When InVO4-III is calculated with RPBE, the incompressibility is 74 GPa. Experiment gives InVO4 (Cmcm) a bulk modulus of 69 GPa (powder, synchrotron X-ray diffraction in a diamond-anvil cell).
We ran HSE06+D3 on SrIn2As2 in P63/mmc and found that its incompressibility is 56 GPa.
We ran BLYP on B2 RuAl and found that its incompressibility is 184 GPa. Experiment gives it a bulk modulus of 208 GPa (polycrystal, experimental column of Table 8).
We ran BEEF-vdW on CdTe and found that its incompressibility is 32 GPa. As measured, it has a bulk modulus of 42.1 GPa.